Compound	Symmetry	System	Functional	Remark	Result	experiment
Au₂CaSiS₄	#23	-	r2SCAN	-	mean atomic volume 23 Å³/atom	-
Nb₂PdSe₆	#12	neutral vacant selenium site (Vac_Se) (site 3 of 3), 27 atoms per supercell	HISS	-	electronic DOS in a window of about ±0.4 eV centered on the Fermi energy 0.230 states/eV per atom	-
orthorhombic barium disilicide	-	chlorine-on-silicon substitution (Cl_Si) (site 1 of 3), doped with 6.25% chlorine	PBEsol	doubtful: the moment doesn't fit the electron count, so bands are partly filled on this k-mesh	computed widest band gap in the vicinity of the Fermi level 0.265 eV	undoped BaSi2 (Pnma): band gap = 1.24 eV (diffuse reflectance)
SnNi₆GeSe₈	#44	-	PET-OMat-S (machine-learned potential)	-	modulus of rigidity (Hill average) 11.32 GPa; Young's modulus (Voigt–Reuss–Hill average) 32.18 GPa; frequency of the highest optical mode at Γ in the computed cell 237.1 cm-1; mixing energy relative to Ni₃GeSe₄ and Ni₃SnSe₄ in the Amm2 structure 1.440 meV atom⁻¹; Voigt-Reuss-Hill Poisson ratio ν_VRH 0.421; longitudinal sound velocity vl (polycrystalline) 3.787 km s⁻¹	-